{"compound": "Tl3Cu2Br6", "space_group": "I4/mmm, tetragonal", "method": "r²SCAN", "flatness of the equilibrium shape": 1, "share of the equilibrium shape on {001} [%]": 12.7}
{"compound": "La2Ir", "space_group": "I4/m, tetragonal", "method": "r²SCAN", "net magnetic moment [μB/atom]": 0.00}
{"compound": "Th(NO3)2(OH)2·2H2O", "space_group": "C2/c, monoclinic", "method": "HSE06", "complexity factor of the electrons in HSE06": 0.9, "electron mass in HSE06, in the lightest direction [mₑ]": 3.08, "electron mass in HSE06, in the heaviest direction [mₑ]": 5.74, "least vertical distance from the electrons' band to the next, near its edge, in HSE06 [eV]": 0.17, "assured complexity factor of the electrons in HSE06": 0.9, "assured density-of-states mass of the electrons in HSE06 [mₑ]": 3.71}
{"compound": "Sc31HfAg32", "space_group": "Im-3m", "method": "r²SCAN", "formation energy [eV/atom]": -0.25}
{"compound": "CsTmCdTe3", "space_group": "Cmcm, orthorhombic", "system": "start: r²SCAN", "method": "GW (G0W0 from r2SCAN)", "remark": "4f levels left out", "theoretical band gap [eV]": 2.89, "observed": "band gap 2.01 eV (orthorhombic)"}
{"compound": "CuIn2Se3I", "space_group": "Cm", "method": "HSE06", "theoretical band gap [eV]": 1.25}
{"compound": "D023 zirconium trialuminide", "system": "(001) slab", "method": "r²SCAN", "surface energy [J/m2]": 1.70}
{"compound": "TiBiH", "space_group": "P4/nmm, tetragonal", "method": "r2SCAN+D4", "formation energy [eV/atom]": -0.39}
{"compound": "Zr4O5N2", "space_group": "I4cm, tetragonal", "method": "HSE06", "theoretical least direct gap [eV]": 3.75, "theoretical band gap with spin-orbit coupling [eV]": 3.60}
{"compound": "PtTl", "space_group": "P6/mmm", "system": "no spin", "method": "r²SCAN", "volume [Å³/atom]": 21.9}
{"compound": "Al42C18N18S", "space_group": "P31m, trigonal", "system": "spin polarization neglected", "method": "r²SCAN", "theoretical band gap [eV]": 0.00}
{"compound": "CaAs3", "space_group": "C2/m, monoclinic", "method": "HSE06", "theoretical band gap [eV]": 0.13, "observed": "CaAs3 (triclinic CaP3-family structure, P-1): band gap 0.17 eV (single crystal, magneto-infrared reflectivity)"}
{"compound": "Ag2PbHgTe3S", "space_group": "Cm, monoclinic", "system": "(130) slab", "method": "r2SCAN+rVV10", "surface energy [J/m2]": 0.32}
{"compound": "pyrite-type ZnSe2", "space_group": "Pa-3", "method": "PBEsol", "formation energy [eV/atom]": -0.34}
{"compound": "Hf4PdCu", "space_group": "P4/mmm, tetragonal", "method": "r²SCAN", "theoretical band gap [eV]": 0.00}
{"compound": "Sc2ZnN", "space_group": "P63/mmc, hexagonal", "method": "r2SCAN, harmonic", "lowest optical phonon at Γ (negative if imaginary) by r2SCAN [cm⁻¹]": 49, "highest phonon at Γ without the LO shift by r2SCAN [cm⁻¹]": 455, "lowest phonon among the waves that double the cell (negative if imaginary) by r2SCAN [cm⁻¹]": 34, "most imaginary phonon (negative, or 0 if there is none) by r2SCAN [cm⁻¹]": -18, "top of the phonon spectrum by r2SCAN [cm⁻¹]": 514}